Computed values

formula & space group & system & functional & remark & result & experiment \\
\hline
Zr2GeSiO8 & I-4 & +3% biaxial strain in the (110) plane & GW (G0W0@PBE) & - & calculated Eg 5.50 eV & - \\
Mg2Zn4Se3Te3 & P3m1 & - & DFT-PBEsol & - & hole effective mass (harmonic mean over directions) 0.277 m_0 & - \\
NbFePb2O6 & P4/mmm & - & DFT-PBE & not the ground state & average volume per atom 13.0 Å^3/atom & - \\
HgMnBa2S4 & P4/mmm & +4.5% shear strain between [100] and [001] & DFT-r2SCAN & - & N(E) within ~0.2 eV of EF 0.211 states/eV per atom; spin polarization ratio near the Fermi energy -70.51 %; maximum local spin moment 3.939 Bohr magnetons & - \\
FeSe & - & sheet, -2% biaxial strain in its plane & DFT-PBEsol & doubtful & N(E) within ~0.2 eV of EF 0.719 states/eV per atom; E_strained − E_unstrained 8.080 meV/atom; mean in-plane 2D stress (positive = tensile) -1.893 N/m & - \\
SnSSe & - & sheet & DFT-PBEsol & doubtful & conduction band minimum below the vacuum level 5.39 eV & - \\
MgGeN2 & P3m1 & +3% uniaxial strain along [0001] & HSE06@PBE & - & calculated Eg 1.46 eV & MgGeN2 (Pna21): band gap = 4.28 eV (film, optical transmittance) \\
FeLiP2O7 & P21 & - & SevenNet-l3i5 (machine-learned potential) & not the ground state & average volume per atom 12.2 Å^3/atom & volume = 11.51 Å³/atom (diffraction) \\
Ir2RuWO8 & Cmmm & -2% biaxial strain in the (100) plane & MACE-MPA-0 (machine-learned potential) & - & average volume per atom 11.0 Å^3/atom & - \\
MoS2 & - & two-dimensional crystal & DFT-PBE & doubtful & hole effective mass (harmonic mean over directions) 3.138 m_0 & - \\
Mo3TiS8 & P-6m2 & -3% biaxial strain in the (0001) plane & GFN1-xTB (tight binding) & doubtful: it relaxed to a cell whose proportions differ from the given one's by over 8% & E_strained − E_unstrained 19.52 meV/atom; average in-plane stress (tensile positive) -6.252 GPa & - \\
TiLi2TeO6 & R3 & - & DFT-r2SCAN & - & average volume per atom 9.8 Å^3/atom & - \\